Calculated properties

HSE06 run on Ag7Pt (space group Fm-3m), on the lattice of Rh7Pt finished: calculated band gap = 0.00 eV
HISS run on In2Al2PBi3 (space group R3m) finished: calculated band gap = 0.00 eV
r2SCAN run on Zn3Mg2STe4 (space group #160) finished: calculated band gap = 0.91 eV
mTASK run on lithium mercury iodide (LiHgI3) (space group #12) finished: calculated band gap = 2.69 eV
HSE06+D3(BJ) run on 1T-HfSe2 (space group #164), uniaxial [11-20] strain of -2.4%, laterally clamped finished: calculated band gap = 0.54 eV [experiment: unstrained HfSe2 (CdI2-type layered hexagonal, P-3m1): band gap = 1.22 eV (single crystal, 300 K, optical absorption)]
LDA run on rutile GeO2 (space group #136), uniaxial strain ∥ [001]: +2% finished: calculated band gap = 1.18 eV [experiment: unstrained GeO2 (rutile, P42/mnm): band gap = 4.6 eV (single crystal, spectroscopic ellipsometry)]
HSE06 run on HgGeSe (space group #156) finished: calculated band gap = 0.00 eV
HSE06 run on MgZn3CdTe5 (space group P1) finished: calculated band gap = 2.35 eV
PBEsol run on intermetallic Ca8Pd3Au (space group #89) finished: calculated band gap = 0.00 eV
SCAN0 run on SnSi3 (space group Pmmn) finished: calculated band gap = 1.55 eV
PBEsol run on CdMgSSe (space group #156) finished: calculated band gap = 1.63 eV
DD-r2SCANH run on zinc-blende CdS (space group #216), uniaxial [111] strain of +2.4%, laterally clamped finished: calculated band gap = 2.51 eV [experiment: unstrained CdS (cubic, F-43m): band gap = 2.41 eV]
PBE0+SOC run on ZrTe2S6 (space group #12) finished: calculated band gap = 1.94 eV
HSE06 run on BaPbTe2 (space group R-3m) finished: calculated band gap = 2.23 eV
HISS run on vanadium niobium nitride (VNb4N5) (space group #187) finished: calculated band gap = 0.00 eV
revM11 run on rubidium lithium mercury telluride (RbLiHgTe2) (space group #119) finished: calculated band gap = 5.15 eV
HSE06 run on AlBNP (space group Pmc21) finished: calculated band gap = 1.66 eV
PBE0 run on rubidium yttrium ruthenium hydride (RbYRuH6) (space group #216) finished: calculated band gap = 4.23 eV
DD-r2SCANH run on potassium rubidium oxide (KRbO2) (space group #44) finished: calculated band gap = 5.56 eV
DD-r2SCANH run on magnesium zinc oxide (Mg3ZnO4) (space group #47), under 16 GPa pressure finished: calculated band gap = 7.13 eV
revPBE0+SOC run on HgSc4As4Se (space group #160), uniaxial strain ∥ [11-20]: +3% finished: calculated band gap = 2.73 eV
r2SCAN+D4 run on La2STeH2 (space group #164) finished: calculated band gap = 2.09 eV
HSE06 run on InAl4SbAs4 (space group Imm2), +1% biaxial strain in the (001) plane finished: calculated band gap = 1.63 eV
r2SCAN+D4 run on barium gallium aluminum sulfide (BaGaAlS4) (space group #125) finished: calculated band gap = 3.19 eV